Crystal & Symmetry & Case & Theory & Remark & Result & measured \\
\hline
RuSc$_2$Si$_2$ & C2/m, no. 12 & - & DFT-r2SCAN & - & shear modulus 76 GPa; Young's modulus 190 GPa & - \\
CdSe$_4$TeZn$_4$ & Imm2, no. 44 & - & DFT-r2SCAN & - & electronic permittivity by r2SCAN 6.82 & - \\
CdIn$_4$P$_4$Se & R3m, no. 160 & (01$\bar{1}$20) surface & band alignment in G0W0 (on r2SCAN's bands) & - & ionisation energy by G0W0 6.06 eV; electron affinity by G0W0 at the most stable face 4.76 eV & - \\
Hf$_4$InN$_3$ & P6$_3$/mmc, no. 194 & neutral missing In atom (v$_\text{In}$), indium chemical potential at its upper limit & DFT-r2SCAN & - & formation energy 2.4 eV & - \\
NdRbS$_2$ & R$\bar{3}$m, no. 166 & - & r2SCAN+rVV10 & - & formation energy -2.1 eV per atom & - \\
BiNa$_2$Rb & Pmmn, no. 59 & Zn in an interstitial position (Zn$_\text{i}$) & a hydrogen-like model (on r2SCAN+rVV10's band mass) & a hydrogen-like estimate & defect's deepest level, from the nearer band edge 0.04 eV & - \\
Al$_2$Fe$_3$Ge & P$\bar{3}$m1, no. 164 & (10$\bar{1}$0) surface & DFT-r2SCAN & - & work function 4.4 eV & - \\
La$_2$O$_5$Zn$_2$ & Pnma, no. 62 & - & DFT-r2SCAN & - & shear modulus 43 GPa; Young's modulus 116 GPa & - \\
Be$_3$Te$_4$Zn & P$\bar{4}$3m, no. 215 & - & DFT-HSE06 & - & theoretical band gap 2.6 eV & - \\
lithium borocarbide (LiBC) & P6$_3$/mmc, no. 194 & start: r²SCAN & GW (G₀W₀@r2SCAN) & - & theoretical band gap 1.7 eV & - \\
F$_2$OSr$_2$ & P4$_2$/mcm, no. 132 & - & DFT-HSE06 & - & theoretical band gap 3.0 eV & - \\
Cl$_6$IrNi & P$\bar{3}$1c, no. 163 & (0001) surface & r2SCAN+rVV10 & - & work function 6.9 eV & - \\
sodium pentafluorotellurate(IV) (NaTeF$_5$) & Pnma, no. 62 & - & DFT-r2SCAN & - & volume 15 Å³ per atom & volume 15.44 Å³/atom (diffraction) \\
cubic dipotassium hexafluoromanganate & - & - & r2SCAN+U & the magnetic order is undecided & largest atomic moment 2.50 μB; magnetisation 0.00 T; lead of parallel spins over the best other order 0.0 meV per magnetic atom & - \\
NiO$_5$Ti$_2$ & Cmcm, no. 63 & (110) surface & DFT-r2SCAN & - & adsorption energy of H2O by r2SCAN -0.87 eV; adsorption energy of NH3 by r2SCAN -1.11 eV; adsorption energy of H2O less that of NH3 by r2SCAN 0.238 eV & - \\
ScZr2Co & Pnma & (121) surface, no spin & DFT-r2SCAN & - & surface energy 1.7 J/m² & - \\
BaFeKO$_3$ & Cmce, no. 64 & - & r2SCAN+U & - & density 4.33 g/cm³; energy above competing phases -44 meV/atom & - \\
AsCu$_{16}$Fe$_8$Se$_{32}$Si$_7$ & C2, no. 5 & - & DFT-r2SCAN & - & volume 21 Å³ per atom & - \\
Zn2AlAsS2 & P3m1 & (01-14) surface & DFT-r2SCAN & - & surface energy 0.7 J/m² & - \\
FeBi & P63/mmc & - & DFT-r2SCAN & - & magnetic moment 1.4 μB per atom & - \\
CaHf23N12 & Pmm2 & - & DFT-PBEsol & - & density 13.07 g/cm³; energy above competing phases 51 meV/atom; states at Fermi level 0.40 per eV per atom & - \\
ordered Mg$_{0.25}$Cd$_{0.75}$S & P$\bar{4}$3m, no. 215 & - & r2SCAN+rVV10 & - & magnetic moment 0.0 μB per atom & - \\
Bi$_2$Pt$_3$S$_2$ & I2$_1$3, no. 199 & neutral missing Pt atom (v$_\text{Pt}$) & DFT-r2SCAN & - & change of the net moment by a vacancy 0.00 μB & - \\
BEL (La$_2$Be$_2$O$_5$) & C2/c, no. 15 & - & DFT-r2SCAN & - & formation energy -3.4 eV per atom & - \\
AuBaSi$_3$Sr & Fmmm, no. 69 & (012) surface & DFT-r2SCAN & - & surface energy 0.8 J/m² & - \\
Zr2TaSi2 & P4/mbm & - & isotropic Eliashberg theory in r2SCAN & - & superconducting temperature by isotropic Eliashberg theory in r2SCAN 0.0 K & - \\
UV2O6 & P-31m & (10-12) surface & DFT-r2SCAN & - & surface energy 1.1 J/m² & - \\
gold(III) phosphate (AuPO$_4$) & C2/c, no. 15 & - & r2SCAN+rVV10 & - & bulk modulus 38 GPa & - \\
CdCu$_2$Se$_4$Si & I$\bar{4}$2m, no. 121 & - & r2SCAN+rVV10 & - & elongation of the equilibrium shape 1; flatness of the equilibrium shape 1.37; share of the equilibrium shape on its main form of face 36 %; mean surface energy of the equilibrium shape 0.58 J/m²; formation energy of a 5 nm particle -0.358 eV per atom; sphericity of the equilibrium shape 0.94 & - \\
Au2SnF8 & P-1 & - & DFT-r2SCAN & - & volume 15 Å³ per atom & - \\
ordered Mg$_{0.2}$Zn$_{0.8}$S & I$\bar{4}$, no. 82 & - & a fit to the RPA's screening (on r2SCAN's bands) & - & inverse range of the screening 1.27 Å⁻¹ & - \\
Bi$_2$La$_5$Sb$_2$ & C2/m, no. 12 & - & r2SCAN+rVV10 & - & density 6.56 g/cm³; energy above competing phases 128 meV/atom; cohesive energy 4.69 eV/atom; states at Fermi level 0.58 per eV per atom & - \\